DFT results

* Al3Ti (No. 194): DFT-HSE06 (remark: doubtful: it includes the strain energy of another functional's geometry) enthalpy of formation -0.35 eV atom⁻¹; vs experimental value: Al3Ti (I4/mmm): formation enthalpy -148 kJ/mol (at 298 K, by direct reaction calorimetry)
* CrBiF6 (No. 148): TM (remark: doubtful: it includes the strain energy of another functional's geometry) enthalpy of formation -2.62 eV atom⁻¹